Simulation summary

Within PET-MAD-S 1.6 (machine-learned potential), Ta4CN (P31m, No. 157) is found to have a mean atomic volume of 13.5 A^3/atom. Within PET-OMAD-S (machine-learned potential), NiAs-type CuSn (P63/mmc, No. 194) is found to have a mean atomic volume of 18.2 A^3/atom. Experiment gives it a volume of 19.33 Å³/atom (diffraction). CdSnGe2O7 (C2) (-1% uniaxial strain along [100]) was studied in MACE-MPA-0 (machine-learned potential), where its mean atomic volume equals 13.4 A^3/atom. Within PET-OMat-S (machine-learned potential), Cu2NiSn (Cmcm) (+1% biaxial strain in the (001) plane) is found to have a mean atomic volume of 14.0 A^3/atom. Experiment gives unstrained Cu2NiSn (Fm-3m) a volume of 13.26 Å³/atom (diffraction). BaSrSi4 (P2/m, No. 10) (biaxial ε∥ = -0.75%, (010) plane) was studied in PET-MAD-S 1.6 (machine-learned potential), where its mean atomic volume equals 24.3 A^3/atom. EuSrHfZrO6 (F-43m, No. 216) was studied in MACE-MPA-0+D3(BJ) (machine-learned potential), where its mean atomic volume equals 14.2 A^3/atom. half-Heusler ScNiBi was studied in MACE-MPA-0 (machine-learned potential), where its mean atomic volume equals 20.5 A^3/atom. Within PET-OMat-S (machine-learned potential), YScBN3 (Imm2) is found to have a mean atomic volume of 12.0 A^3/atom. 2H-stannic sulfide (-2.4% uniaxial strain parallel to [1-100]) was studied in PBE+D3, where its mean atomic volume equals 23.1 A^3/atom. Bi4As (I4/mmm, No. 139) was studied in PBE, where its mean atomic volume equals 29.6 A^3/atom. MnFe3 (C2/m, No. 12) was studied in PBE (remark: doubtful), where its mean atomic volume equals 11.0 A^3/atom. cadmium diarsenide (I4122, No. 98) was studied in PET-MAD-S 1.6 (machine-learned potential), where its mean atomic volume equals 25.6 A^3/atom. Sb2RuFeO6 (C2/m, No. 12) (5 GPa) was studied in PET-OMat-S (machine-learned potential), where its mean atomic volume equals 12.5 A^3/atom. Within LDA, Na4SSe (P4/mmm) (+2% biaxial strain in the (001) plane) is found to have a mean atomic volume of 23.9 A^3/atom. Within PBE, C15 LaIr2 (biaxial ε∥ = -4.5%, (001) plane) is found to have a mean atomic volume of 18.6 A^3/atom. When unstrained LaIr2 (Fd-3m) is measured, the volume is 18.92 Å³/atom (diffraction). Within PBE, Na2H2PCl (Pm, No. 6) is found to have a mean atomic volume of 18.7 A^3/atom. Hf2ZrSnSe8 (I-42m, No. 121) was studied in r2SCAN, where its mean atomic volume equals 24.2 A^3/atom. Within PET-OMat-S+D3(BJ) (machine-learned potential), Cu2GaAlSe4 (I-4, No. 82) is found to have a mean atomic volume of 21.5 A^3/atom. Within PBE, RbInHf2O6 (I-42m) (at 4 GPa) is found to have a mean atomic volume of 13.1 A^3/atom. AlB7P8 (P-6m2) (at 6 GPa) was studied in MACE-MPA-0+D3(BJ) (machine-learned potential), where its mean atomic volume equals 13.7 A^3/atom. SbTiNbO6 (P-1, No. 2) (biaxial ε∥ = -1%, (001) plane) was studied in PBEsol, where its mean atomic volume equals 12.0 A^3/atom. Os2Si3 (Pbcn) (-1.5% biaxial strain in the (001) plane) was studied in PET-MAD-S 1.6 (machine-learned potential), where its mean atomic volume equals 13.8 A^3/atom. Experiment gives unstrained Os2Si3 (Pbcn) a volume of 13.74 Å³/atom (diffraction). Within r2SCAN+D4, CuSiO3 (Pmn21) (at 1 GPa) is found to have a mean atomic volume of 11.5 A^3/atom. In the lab, CuSiO3 (R-3) at ambient pressure shows a volume of 15.50 Å³/atom (diffraction). Within MACE-MPA-0 (machine-learned potential), Ta2W2CN (P2/m, No. 10) (-1.5% uniaxial strain parallel to [100]) is found to have a mean atomic volume of 12.9 A^3/atom.